At the LDA level, ordered CdSn0.5Ge0.5As2 [Fmm2] shows an energy per atom referenced to the I-4 atomic arrangement of 40.36 meV/atom. At the PBE+D3 level, Zn4Te2SSe [Amm2] shows an electron effective mass of 0.11 mₑ. At the r2SCAN+rVV10 level, SnO [P4/nmm] (on the lattice of PbO) shows a mean nearest-neighbor separation of 2.278 Å and an average Sn-site bond length (4 nearest neighbors) of 2.278 Å. According to revPBE, HfZrTi2O8 [Pm] (+2% biaxial strain in the (001) plane, other dimensions held) has a computed minimum direct band gap of 2.131 eV. At the PBE level, AlGaO3 [R3c] ((0001) biaxial strain, ε = -2%) shows a computed minimum direct band gap of 3.971 eV. Experiment gives AlGaO3 (alloy, R-3c) a band gap of 6.45 eV (film, XPS energy-loss onset). At the PET-OMAD-S (machine-learned potential) level, Al5Cu6 [C2/c] shows a Voigt–Reuss–Hill shear modulus of 30.95 GPa, a Young's modulus (Voigt–Reuss–Hill average) of 84.73 GPa, a Hill-averaged Poisson ratio of 0.369, a longitudinal wave speed cL in a polycrystal of 5.219 km s⁻¹, an aggregate shear-wave velocity VS of 2.379 km s⁻¹ and a ΘD (elastic) of 329.3 K. According to PBEsol, moganite (SiO2) [C2/c] has a volume of 13 Å^3/atom. When it is measured, the volume is 12.67 Å³/atom (298 K, diffraction). At the GLLB-SC level, ZrSiC2 [P63mc] shows an electron effective mass of 0.53 mₑ. According to PBE, HfH2 [I4/mmm] (on the lattice of TiH2) (remark: doubtful) has an average Fermi velocity of 4.044 10⁵ m/s. According to PET-OMat-S (machine-learned potential), IrLaSi3 [I4mm] has a volume of 18 Å^3/atom. Experimentally, it has a volume of 17.99 Å³/atom (diffraction). According to optB86b-vdW, Ag2Mg3P2S [P4/mmm] has a computed band-gap energy of 0.0 eV. According to PBE, ordered Hf0.75Ti0.25O2 [C222] ((001) biaxial strain, ε = -1%) has an electron effective mass of 0.97 mₑ. According to PBEsol, ordered Ta0.5Nb0.5C [P4/mmm] has an elastic constant C13 of 151.0 GPa, an elastic constant C33 of 704.4 GPa, an elastic constant C44 of 170.6 GPa, a Hill-averaged Poisson ratio of 0.241, a longitudinal wave speed cL in a polycrystal of 7.375 km s⁻¹ and an aggregate shear-wave velocity VS of 4.310 km s⁻¹. According to PBE, TiWN2 [P-6m2] (-1% biaxial strain in the (0001) plane) has a computed band-gap energy of 0.0 eV. According to r²SCAN, TeMoO6 [I4/m] has a maximum zone-centre phonon frequency ω_max of the modelled cell of 984.9 cm^-1. At the PBEsol level, defect chalcopyrite mercury gallium sulfide shows a crystal density of 4.939 g/cm3, a mean nearest-neighbor separation of 2.340 Å, a lattice parameter a of 5.530 Å, a c lattice constant of 10.30 Å and an average Hg-site bond length (4 nearest neighbors) of 2.543 Å. Measurements on it find a density of 4.95 g/cm³ (chalcopyrite type) and a = 5.507, c = 10.23 Å (defect chalcopyrite, 298 K).